Calculated properties

[PBE] rhombohedral ordered Sc0.5In0.5N (space group R-3m): static k value = 47
[PBE] monoclinic Cu2CoSnTe4 (copper cobalt tin telluride) (space group C2): DOS within ~0.4 eV of EF = 0.494 states/eV per atom, maximum atom-resolved spin moment = 1.846 Bohr magnetons
[PBE] cubic perovskite CaHfO3 (space group Pm-3m), at 8 GPa: a = 4.061 Å, ρ = 6.611 g/cm³, average nearest-neighbor distance ⟨dNN⟩ = 2.199 Å, smallest first-neighbour distance of calcium = 2.871 Å, maximum distance from Ca to its first-shell neighbors = 2.871 Å, volume change = -4.293 %
[revPBE] HfTiN2 (space group P4/mmm), -1% biaxial strain in the (001) plane: atomic volume = 11 Å³/atom
[PET-OMat-S (machine-learned potential)] cubic Rh-Al compound RhAl3 (space group Pm-3m) (remark: without LO-TO splitting): highest Γ-point phonon frequency = 353 cm⁻¹
[LDA] Ni: bulk elastic modulus = 254 GPa; vs expt.: bulk modulus = 190 GPa (fcc)
[MACE-MPA-0 (machine-learned potential)] monoclinic In3Cu5O4 (indium copper oxide) (space group Cm), at 1.5 GPa: atomic volume = 16 Å³/atom
[optB86b-vdW] monoclinic Hf3Ti4N7 (hafnium titanium nitride) (space group C2/m): DOS within ~0.4 eV of EF = 0.403 states/eV per atom
[LDA] PbCdS2 (space group Pmn21), on the lattice of PbCdSe2: theoretical Eg = 1.0 eV
[PBE] tetragonal Fe-Pt compound Fe3Pt2 (space group P4/mmm), spins ferromagnetic: atomic volume = 14 Å³/atom
[PBE] trigonal ordered Ge0.625Si0.375 (space group P3m1), +0.5% uniaxial strain along [11-20]: theoretical Eg = 0.3 eV
[PBE+rVV10L] hexagonal NaNbSeS (space group P-6m2), -2.25% uniaxial strain along [0001], other dimensions held: hole effective mass mh* harmonically averaged over directions = 0.640 m_e
[PBEsol] orthorhombic Si2N2O (space group Cmc2_1), +2% uniaxial strain along [001]: strain energy = 4.308 meV atom⁻¹, uniaxial stress (+ tensile, − compressive) = 5.986 GPa
[PBEsol] InGa3N4 (space group Pm-3m): atomic volume = 10 Å³/atom
[PBEsol] tetragonal ordered Al0.75In0.25 (space group I4/mmm), -2% biaxial strain in the (001) plane: a = 4.146 Å
[GW (G₀W₀@LDA)] orthorhombic ordered Sn0.5Si0.5O2 (space group Cmmm), on the lattice of TiSiO4: theoretical Eg = 6.0 eV
[r2SCAN] FeSe, sheet (remark: doubtful): DOS within ~0.2 eV of EF = 0.642 states/eV per atom
[HSE06@PBE] rhombohedral CsKH6PbO6 (space group R3): theoretical Eg^dir = 3.840 eV
[r2SCAN] orthorhombic ordered TaAs0.5P0.5 (space group Imm2), +4.5% uniaxial strain along [010], other dimensions held (remark: doubtful: the average over energy may be far from the value at the Fermi level itself, and can even change the other way): DOS within ~0.2 eV of EF = 0.131 states/eV per atom
[GLLB-SC] Sb3GaSe4Te2, 2D sheet: theoretical Eg = 1.0 eV
[SCAN] Al3PBiSb (space group P3m1): bulk elastic modulus = 60 GPa
[SevenNet-0 (machine-learned potential)] Ag3Zn3InSn (space group Pm): bulk elastic modulus = 60 GPa
[rVV10] trigonal ordered MoSe0.5Te1.5 (space group P3m1): bulk elastic modulus = 42 GPa
[PBE] YPbPS (space group P4/mmm), -1.5% biaxial strain in the (001) plane: strain component in the direction normal to (001) = 0.396 %
[PBEsol] monoclinic ordered Si0.5Ge0.5 (space group Cm), +1.6% biaxial strain in the (010) plane, other dimensions held: theoretical Eg^dir = 0.747 eV
[PBEsol] tetragonal Ru2Sn3: atomic volume = 19 Å³/atom; vs expt.: volume = 18.88 Å³/atom (diffraction)
[MACE-MPA-0 (machine-learned potential)] In3PAsSb (space group Pm) (remark: without LO-TO splitting): highest Γ-point phonon frequency = 290 cm⁻¹
[HSE06@PBE] orthorhombic ordered Ge0.5Si0.5O2 (space group Ima2), at 3 GPa: theoretical Eg = 5.9 eV
[PBEsol] GaAl6P7 (space group I-4m2) (remark: doubtful): CBM effective mass = 0.34 m_e
[LDA] B2 MnPt (space group Pm-3m) (remark: not the ground state): atomic volume = 14 Å³/atom; vs expt.: MnPt (P4/mmm): volume = 14.66 Å³/atom (diffraction)
[r2SCAN] monoclinic CuIn2Al3O8 (copper indium aluminum oxide) (space group Cm): net magnetization = 0.0 μ_B/atom
[PBE] HfTi3CN3 (space group Amm2), on the lattice of HfZr3CN3: DOS within ~0.2 eV of EF = 0.444 states/eV per atom